First-principles data

NbNi2Rh [P4/mmm] | DFT (PBEsol) | lowest zone-centre optic mode frequency (negative when imaginary) 150.0 1/cm
UCuAs2 [P4/nmm], +0.5% biaxial strain in the (001) plane | MACE-MPA-0 (machine-learned potential) | volume 18.8 Å³/atom
BaSn2SrZn2 [P-3m1], -0.8% (0001) biaxial strain | r2SCAN meta-GGA | a-axis lattice constant 4.618 Å | c-axis length 9.626 Å | density 5.540 g/cc | mean nearest-neighbour (NN) spacing 2.969 Å | min. Zn–1NN distance 2.667 Å | maximum first-shell bond length around zinc 2.667 Å
S2Se4TiW2 [P3m1] | DFT (PBEsol) | DOS near EF (about ±0.2 eV) 0.236 states/eV per atom
Co2GaNi [P4/mmm] | GAM | net spin moment 0.84 μB/atom
N3OTi4 [Cmmm] | DFT (PBEsol) | E_f -2.15 eV atom⁻¹
BePb3S4 [I-42m] | r2SCAN meta-GGA | electron effective mass m* 0.88 m_0
Rb4HfO4 [I-42m] | SevenNet-0+D3(BJ) (machine-learned potential) | volume 29.1 Å³/atom
Cl6CsI [R-3], -1.5% (0001) biaxial strain | HSE06+BSE | median ħω of optical transitions 7.369 eV
wolframite-type GaO4Ta, biaxially strained by +3% in the (001) plane, cell otherwise fixed | HSE06 hybrid DFT | computed electronic band gap 5.02 eV; vs experimental value: unstrained GaO4Ta (P2/c): band gap = 4.61 eV (powder, diffuse reflectance)
Pd6SiC2 [P-6], on the lattice of Ti6SiC2 | r2SCAN+rVV10 | computed electronic band gap 0.00 eV
Au4In3La [P4/mmm] | DFT (PBEsol) | lowest zone-centre optic mode frequency (negative when imaginary) -46.38 1/cm